Calculated properties

Calculations on beta-MnS in F-43m with DFT-HSE06 yield a TO phonon at Γ of 279 cm⁻¹.

Experimentally, NaCl (Fm-3m) has a zone-centre TO phonon of 164 cm⁻¹ (approximate, single infrared absorption band). Calculations on B1 common salt with rVV10 yield a TO phonon at Γ of 176 cm⁻¹.

Calculations on Lu5In3 in P6_3/mcm, #193 with optB86b-vdW yield an energy of formation of -0.34 eV per atom.

In experiments on RbCu2VS4 (Ama2), a = 7.382, b = 18.187, c = 5.413 Å (293 K, diffraction, on the paper's own axes). With RPBE, we obtain for RbCu2VS4 in Ama2, #40 a lattice constant a of 7.752 Å, a lattice constant b of 19.430 Å and a lattice constant c of 5.517 Å.

Calculations on Heusler Ni2HfAl in Fm-3m, #225 with DFT-PBEsol yield a volume of 13.6 Å³ per atom.

Calculations on orthorhombic thulium orthoferrite with BLYP (remark: 4f levels left out) yield a calculated least direct gap of 0.52 eV.

In experiments on HgF2 (Fm-3m), the cohesive energy is 2.25 eV per atom (heats of formation). With DFT-r2SCAN, we obtain for fluorite-type mercury difluoride a cohesive energy of 2.35 eV per atom.

In experiments on BaO (Fm-3m), the smallest direct gap is 3.98 eV (NaCl type, single crystal, 2 K, direct gap at X point). With B3LYP, we obtain for rock-salt BaO in Fm-3m a calculated least direct gap of 3.87 eV.

In experiments on LiCl (Fm-3m), the band gap is 9.33 eV. With PBE+D3, we obtain for B1 lithium chloride a calculated band gap of 6.65 eV.

When MgCu2 (Fd-3m) is measured, the formation enthalpy is -38.09 kJ/mol (calorimetry). Calculations on MgCu2 in Fd-3m with DFT-r2SCAN yield an energy of formation of -0.13 eV per atom.

When Mg2SiO4 (Pnma) is measured, the shear modulus is 81.4 GPa (forsterite), the Young's modulus is 198 GPa (296 K, from the bulk modulus and Poisson's ratio measured by Chung) and the Poisson's ratio is 0.242 (296 K, quoted from Chung). With r2SCAN0, we obtain for forsterite (dimagnesium silicate) in Pnma, #62 an isotropic shear modulus of 88.3 GPa, an isotropic Young's modulus of 218 GPa, an isotropic Poisson's ratio of 0.237, an elastic constant C11 of 216 GPa, an elastic constant C12 of 76.9 GPa and an elastic constant C13 of 72.9 GPa.

As measured, CrS (C2/c) has a formation enthalpy of -155.65 kJ/mol (monoclinic, 298 K). With revPBE, we obtain for CrS in C2/c an energy of formation of -0.49 eV per atom.